Simulation summary

Formula & Symmetry & System & Method & Remark & Highest-frequency Γ mode without LO–TO splitting [cm^-1] & experiment \\
\hline
ZrO2 & Pca21 & +1% biaxial strain in the (100) plane & PBE & without LO-TO splitting & 685 & unstrained ZrO2 (monoclinic, P21/c): highest zone-centre phonon 757 cm⁻¹ (highest Raman-active mode, Raman spectroscopy) \\
AlB2-type titanium diboride & #191 & under +3.38% shear between [0001] and [1$\bar{1}$00] & PBE & without LO-TO splitting & 884 & - \\
zinc-blende boron monophosphide & - & - & PBEsol & without LO-TO splitting & 827 & highest zone-centre phonon 794 cm⁻¹ (zinc blende, 300 K, Raman scattering) \\
MgAlCH & #123 & uniaxial strain ∥ [110]: -0.75% & RPBE & without LO-TO splitting & 916 & - \\
ordered MoSe$_{1.5}$Te$_{0.5}$ & #156 & under biaxial strain of +1% in the (0001) plane, other dimensions fixed & PBE+D3(BJ) & without LO-TO splitting & 339 & - \\
trigonal tellurium & #154 & under biaxial strain of +1.6% in the (0001) plane, other dimensions fixed & r²SCAN+D3(BJ) & without LO-TO splitting & 140 & unstrained Te (P3221): highest zone-centre phonon 141 cm⁻¹ (Raman at room temperature) \\
α-BiB3O6 & C2 & - & PBE & doubtful: it relaxed to a cell whose proportions differ from the given one's by over 8%; without LO-TO splitting & 1440 & highest zone-centre phonon 1484 cm⁻¹ (single crystal, 300 K, polarized infrared reflectivity) \\
AuScSe$_{2}$ & #156 & biaxially strained by +2.4% in the (11$\bar{2}$0) plane & PBE & doubtful: it relaxed to a cell whose proportions differ from the given one's by over 8%; without LO-TO splitting & 297 & - \\